| Compound | Space group | System | experiment | Functional | Remark | Mean atomic volume [Å^3/atom] |
|---|---|---|---|---|---|---|
| CsYCd$_{8}$ | C2/m, #12 | - | - | PBE | - | 33.0 |
| cubic barium chloride | Fm$\bar{3}$m, #225 | +1.5% uniaxial strain along [001] | unstrained BaCl2 (Fm-3m): volume 32.95 Å³/atom (diffraction) | PET-MAD-S 1.6 (machine-learned potential) | - | 33.2 |
| Rb2S3 | Cmc21 | -0.5% biaxial strain in the (100) plane | unstrained Rb2S3 (Cmc21): volume 30.28 Å³/atom (diffraction) | PBE | - | 31.9 |
| HfNiCd | P$\bar{6}$2m, #189 | - | - | PBE | - | 17.3 |
| delta-HAlO$_{2}$ | Pmn2$_{1}$, #31 | - | volume 7.05 Å³/atom (diffraction) | PBE | - | 7.3 |
| 3C-SiC | F-43m | +3% biaxial strain in the (111) plane | unstrained SiC (F-43m): volume 10.35 Å³/atom (diffraction) | Tersoff (force field) | - | 10.3 |
| Li$_{3}$AlAs$_{2}$Mo$_{2}$O$_{14}$ | P$\bar{1}$, #2 | -2.4% uniaxial strain along [001] | unstrained Li3AlAs2Mo2O14 (P-1): volume 11.31 Å³/atom (298 K, diffraction) | PBE | - | 11.4 |
| MnZnO$_{2}$ | Cm, #8 | - | - | rigid-ion Morse (force field) | doubtful | 12.7 |